DFT results

S7 Se1 Sn3 V1 [P3m1, no. 156] by PBE → density of states within about 0.4 eV of the Fermi level 0.227 states/eV per atom, spin polarisation near the Fermi level 77.34 %, largest spin moment on one atom 1.516 μB
calcite-type CoCO3, AFM stacking of FM (10-10) layers by PBE → volume 10 Å³ per atom [observed: CoCO3 (R-3c): volume 9.37 Å³/atom (diffraction)]